r2SCAN gives the Pt-Ag compound Pt$_{3}$Ag$_{4}$ (space group C2/m) a shear modulus of 47 GPa and a Young's modulus of 128 GPa.

r2SCAN predicts that the Y-Pd-Cd compound Y$_{4}$PdCd (space group F$\bar{4}$3m) has a volume of 27 Å³ per atom.

r2SCAN predicts that the (10$\bar{1}$0) face of Sr-Ni-Al compound SrNi$_{2}$Al$_{9}$ (space group P6/mmm) (non-spin-polarized) has a surface energy of 1.1 J/m².

r2SCAN predicts that hexagonal GaN has a shear modulus of 114 GPa and a Young's modulus of 287 GPa. Experiment gives it a shear modulus of 123 GPa (isotropic average of measured elastic constants) and a Young's modulus of 294 GPa.

r2SCAN predicts that the Pt-Al compound Pt$_{2}$Al (space group Pmma) has a density of 15.80 g/cm³, an energy above competing phases of -14 meV/atom, a cohesive energy of 5.89 eV/atom and a states at Fermi level of 0.17 per eV per atom.

r2SCAN gives La$_{3}$AlC$_{3}$ (lanthanum aluminum carbide) (space group Pmma) a net magnetic moment of 0.0 μB per atom.

Boltzmann equation in r2SCAN+U+rVV10 predicts that TiSiO3 (space group C2/m) (remark: without scattering by spins) has a lattice thermal conductivity in its worst direction at 300 K by the Boltzmann equation in r2SCAN+U of 18.80 W/(m K), a ratio of the best direction's lattice thermal conductivity to the worst's at 300 K by the Boltzmann equation in r2SCAN+U of 1.25 and a mean lattice thermal conductivity at 300 K by the Boltzmann equation in r2SCAN+U of 21.07 W/(m K).

r2SCAN+rVV10 predicts that Sm$_{2}$PbTe (samarium lead telluride) (space group I4$_{1}$/amd) has a density of 8.42 g/cm³, an energy above competing phases of -21 meV/atom and a states at Fermi level of 0.17 per eV per atom.

r2SCAN gives K$_{4}$TeO$_{4}$ (space group P$\bar{1}$) a volume of 20 Å³ per atom.

r2SCAN gives CrB-type YCo a shear modulus of 31 GPa and a Young's modulus of 80 GPa.

Boltzmann equation in r2SCAN predicts that MgHfN2 (space group I41/amd) (temperature: 750) has a mean lattice thermal conductivity at 750 K by the Boltzmann equation in r2SCAN of 5.29 W/(m K), a lattice thermal conductivity in its worst direction at 750 K by the Boltzmann equation in r2SCAN of 4.97 W/(m K), a ratio of the best direction's lattice thermal conductivity to the worst's at 750 K by the Boltzmann equation in r2SCAN of 1.10, a mean width of the phonons, as a share of their frequency, at 750 K by the Boltzmann equation in r2SCAN of 5.38 % and a share of the lattice thermal conductivity that is tunnelling between modes at 750 K by the Boltzmann equation in r2SCAN of 10.07 %.

r2SCAN gives Ba$_{3}$O$_{2}$Cl (space group C2/m) a volume of 33 Å³ per atom.

r2SCAN gives the (21-31) surface of W6Mo (space group R-3) a surface energy of 3.5 J/m².

r2SCAN predicts that the Ba-Cu-Al compound BaCu$_{2}$Al$_{3}$ (space group Cmcm) has a lowest plasma frequency of any direction of 1.89 eV, a highest plasma frequency of any direction of 3.56 eV, a plasma frequency along a of 1.89 eV, a plasma frequency along b of 3.56 eV, a plasma frequency along c of 3.22 eV and a root-mean-square Fermi velocity of 5.62 10⁵ m/s.

r2SCAN gives FeRhS$_{4}$ (iron rhodium sulfide) (space group P2$_{1}$/c) a shear modulus of 90 GPa and a Young's modulus of 222 GPa.

r2SCAN predicts that the (100) face of PdSnSe (palladium tin selenide) (space group P2$_{1}$3) has a work function of 5.0 eV.